r2SCAN+U gives LiMoF4 (P2/m, no. 10) a largest atomic magnetic moment of 1.72 μ_B, a J_s of 0.00 T and an E(lowest non-FM order) − E(FM) of -2.5 meV per magnetic atom.
DFT-PBE predicts that La3MnN5 (I4/mcm, no. 140) has a largest atomic magnetic moment of 0.53 μ_B, a J_s of 0.07 T, an absolute value of the spin polarization at E_F of 69 % and an E(lowest non-FM order) − E(FM) of 10 meV per magnetic atom.
r2SCAN+U predicts that AgVF7 (Cmcm, no. 63) has a largest atomic magnetic moment of 0.49 μ_B, a J_s of 0.00 T and an E(lowest non-FM order) − E(FM) of -32.2 meV per magnetic atom.
DFT-HSE06 gives SnReF8 (P4/mmm) a largest atomic magnetic moment of 1.38 μ_B, a J_s of 0.00 T and an E(lowest non-FM order) − E(FM) of -106 meV per magnetic atom.
DFT-r2SCAN predicts that K2NiSb2 (Cmmm, no. 65) has a largest atomic magnetic moment of 0.31 μ_B, a J_s of 0.00 T, an absolute value of the spin polarization at E_F of 0.0 % and an E(lowest non-FM order) − E(FM) of -10.4 meV per magnetic atom.
DFT-PBE predicts that NaNiCrCl6 (P-31c, no. 163) has a largest atomic magnetic moment of 2.64 μ_B, a J_s of 0.00 T and an E(lowest non-FM order) − E(FM) of -13 meV per magnetic atom.
DFT-r2SCAN predicts that VCr2Ge2 (Pbcm, no. 57) has a largest atomic magnetic moment of 2.96 μ_B, a J_s of 0.00 T, an absolute value of the spin polarization at E_F of 0.0 % and an E(lowest non-FM order) − E(FM) of -211.8 meV per magnetic atom.
DFT-r2SCAN predicts that TiVNi2Sb2 (I-42d, no. 122) (remark: the magnetic order is undecided) has a largest atomic magnetic moment of 2.28 μ_B, a J_s of 0.00 T, an absolute value of the spin polarization at E_F of 0.0 % and an E(lowest non-FM order) − E(FM) of -2 meV per magnetic atom.
DFT-r2SCAN gives GdU2O5F (Imm2, no. 44) a largest atomic magnetic moment of 6.87 μ_B, a J_s of 0.28 T and an E(lowest non-FM order) − E(FM) of -2 meV per magnetic atom.
DFT-r2SCAN predicts that Mn2Cu4InSn (P4/mmm) has a largest atomic magnetic moment of 3.97 μ_B, a J_s of 0.80 T, an absolute value of the spin polarization at E_F of 8 % and an E(lowest non-FM order) − E(FM) of 67 meV per magnetic atom.
DFT-r2SCAN gives LaMn2C2 (I4/mmm, no. 139) a largest atomic magnetic moment of 1.71 μ_B, a J_s of 0.57 T, an absolute value of the spin polarization at E_F of 39 % and an E(lowest non-FM order) − E(FM) of 25.8 meV per magnetic atom.
r2SCAN+U gives LiAuCr2O4 (Cm, no. 8) a largest atomic magnetic moment of 2.41 μ_B, a J_s of 0.00 T and an E(lowest non-FM order) − E(FM) of -21 meV per magnetic atom.
r2SCAN+U gives Ni3O2(AsO4) (P-1, no. 2) (remark: the magnetic order is undecided) a largest atomic magnetic moment of 1.68 μ_B, a J_s of 0.00 T, an absolute value of the spin polarization at E_F of 0.0 % and an E(lowest non-FM order) − E(FM) of -4 meV per magnetic atom.
r2SCAN+U gives Ruddlesden-Popper Sr2MnO4 a largest atomic magnetic moment of 2.55 μ_B, a J_s of 0.00 T and an E(lowest non-FM order) − E(FM) of -56 meV per magnetic atom. In experiments on Sr2MnO4 (I4/mmm), the ordered moment is 2.42 μB (K2NiF4 type, for Mn, along c, neutron diffraction).
r2SCAN+U gives Sr3Ti2Tc2O11 (Cmm2, no. 35) a largest atomic magnetic moment of 1.44 μ_B, a J_s of 0.00 T and an E(lowest non-FM order) − E(FM) of -431 meV per magnetic atom.
DFT-PBE predicts that Ba2CrNbO6 (Fm-3m, no. 225) has a largest atomic magnetic moment of 2.27 μ_B, a J_s of 0.00 T and an E(lowest non-FM order) − E(FM) of -54 meV per magnetic atom.
r2SCAN+U predicts that Cs3CoFeO5 (Cmc21, no. 36) has a largest atomic magnetic moment of 3.49 μ_B, a J_s of 0.00 T and an E(lowest non-FM order) − E(FM) of -387 meV per magnetic atom.
DFT-r2SCAN gives CoO2 (cobalt(IV) oxide) (Pbcn, no. 60) a largest atomic magnetic moment of 0.45 μ_B, a J_s of 0.46 T, an absolute value of the spin polarization at E_F of 100 % and an E(lowest non-FM order) − E(FM) of 45 meV per magnetic atom.
DFT-r2SCAN gives NiCoO2 (R-3m) a largest atomic magnetic moment of 2.50 μ_B, a J_s of 0.32 T and an E(lowest non-FM order) − E(FM) of -135 meV per magnetic atom.
DFT-r2SCAN predicts that NaFe2O2N (P21, no. 4) has a largest atomic magnetic moment of 3.40 μ_B, a J_s of 0.00 T and an E(lowest non-FM order) − E(FM) of -618 meV per magnetic atom.
DFT-PBE gives KLi2FeO4 (I-42m, no. 121) a largest atomic magnetic moment of 1.98 μ_B, a J_s of 0.34 T and an E(lowest non-FM order) − E(FM) of 1.1 meV per magnetic atom.
DFT-r2SCAN gives La2Mn2Co15 (R-3m) a largest atomic magnetic moment of 3.52 μ_B, a J_s of 1.44 T, an absolute value of the spin polarization at E_F of 44 % and an E(lowest non-FM order) − E(FM) of 91 meV per magnetic atom.
r2SCAN+U gives FeAsO4 (iron(III) arsenate) (P3121, no. 152) a largest atomic magnetic moment of 3.84 μ_B, a J_s of 0.00 T and an E(lowest non-FM order) − E(FM) of -14 meV per magnetic atom. In the lab, FeAsO4 (P21/c) shows an ordered moment of 4.01 μB (for Fe, 4.2 K, time-of-flight neutron powder diffraction).
r2SCAN+U gives NiFeF6 (P-1, no. 2) a largest atomic magnetic moment of 3.98 μ_B, a J_s of 0.00 T and an E(lowest non-FM order) − E(FM) of -33.6 meV per magnetic atom.